Simulation summary

| Compound | Space group | System | Theory | Remark | Result | experiment |
|---|---|---|---|---|---|---|
| PdFe7 | #166 | - | PBEsol+DMFT | - | largest persistent d-electron local moment in the paramagnet 2.383 μ_B; maximum equal-time d-shell moment 2.665 μ_B | - |
| KSeO2F | #11 | +0.8% uniaxial deformation along [100] | PBEsol | - | theoretical Eg^dir 3.343 eV | - |
| GaIr2Ta | #139 | - | MACE-MPA-0 (machine-learned potential) | - | average volume per atom 15 Å^3/atom | - |
| Al5P2SbAs2 | C2 | - | r2SCAN | - | average volume per atom 23 Å^3/atom | - |
| ZnPd6W | #123 | - | LDA | doubtful: it includes the strain energy of another functional's geometry | E_f -0.2 eV per atom | - |
| GaCoGe | #216 | - | HISS | - | theoretical E_gap 0.0 eV | - |
| Mg2CaSb2 | #164 | +1% uniaxial deformation along [11-20] | SG4 | - | average volume per atom 28 Å^3/atom | unstrained Mg2CaSb2 (P-3m1): volume = 28.51 Å³/atom (diffraction) |
| Ag4HClBr2 | #10 | - | HSE06 | - | theoretical E_gap 1.0 eV | - |
| Pd3TeSe5 | P3m1 | - | HSE06+D3(BJ) | - | theoretical E_gap 0.0 eV | - |
| TiWZr2Si4 | #6 | - | HSE06 | doubtful: it includes the strain energy of another functional's geometry | E_f -0.6 eV per atom | - |
| AgSc2F8 | #12 | - | PET-MAD-S 1.6 (machine-learned potential) | - | E_f -3.4 eV per atom | - |
| Al3Ru2 | #139 | - | HSEsol | - | average volume per atom 13 Å^3/atom | - |
| TiCr2 | Fd-3m | - | HISS | - | theoretical E_gap 0.0 eV | - |
| Ba2Zn4Al2SiGe | Amm2 | -1.5% uniaxial strain along [001] | HSE06 | - | D(E) averaged from about 0.2 eV below to about 0.2 eV above EF 0.313 states/eV per atom | - |
| LuYO3 | #62 | (001) plane strained biaxially by +4.5%, remaining dimensions unchanged | PBEsol | - | softest optical mode frequency at q = 0 (negative if unstable) 28.75 cm-1; average ε∞ 4.478; zero-frequency electronic refractive index (directional average) 2.116 | - |
| Ta2MoN3 | R32 | +2% uniaxial strain along [0001], other dimensions held | PET-MAD-S 1.6 (machine-learned potential) | without LO-TO splitting | highest phonon wavenumber at q = 0 (without LO–TO splitting) 512 cm-1 | - |